Simulation summary

1. 1T-NbSe2 (P-3m1), -1.5% biaxial strain in the (0001) plane: GFN1-xTB (tight binding) (remark: without LO-TO splitting) highest Γ-point phonon frequency 282 1/cm
2. wurtzite BN, (11-20)-plane biaxial strain: -1.6%: PBEsol (remark: without LO-TO splitting) highest Γ-point phonon frequency 1141 1/cm; vs experimental value: unstrained BN (hexagonal, AA' stacking, P63/mmc): highest zone-centre phonon 1366 cm⁻¹ (Raman spectroscopy)
3. cubic SnO$_2$ (No. 205): PBE (remark: without LO-TO splitting) highest Γ-point phonon frequency 609 1/cm; vs experimental value: SnO2 (rutile, P42/mnm): highest zone-centre phonon 776 cm⁻¹ (B2g Raman)
4. Sc2Se2Te, sheet: CHGNet 0.3.0 (machine-learned potential) (remark: without LO-TO splitting) highest Γ-point phonon frequency 223 1/cm
5. stannite Cu$_2$CdSnTe$_4$: PET-OMat-S+D3(BJ) (machine-learned potential) (remark: without LO-TO splitting) highest Γ-point phonon frequency 190 1/cm; vs experimental value: highest zone-centre phonon 196 cm⁻¹ (powder, Raman)
6. B3 AlAs, (001)-plane biaxial strain: -1%: r2SCAN (remark: without LO-TO splitting) highest Γ-point phonon frequency 365 1/cm; vs experimental value: unstrained AlAs (zinc blende, F-43m): highest zone-centre phonon 363 cm⁻¹ (Raman)
7. CdZnTe$_2$ (No. 160): PBE (remark: without LO-TO splitting) highest Γ-point phonon frequency 164 1/cm
8. ZnHgBr4, sheet, +3.6% biaxial strain in its plane: PET-MAD-S 1.6 (machine-learned potential) (remark: without LO-TO splitting) highest Γ-point phonon frequency 167 1/cm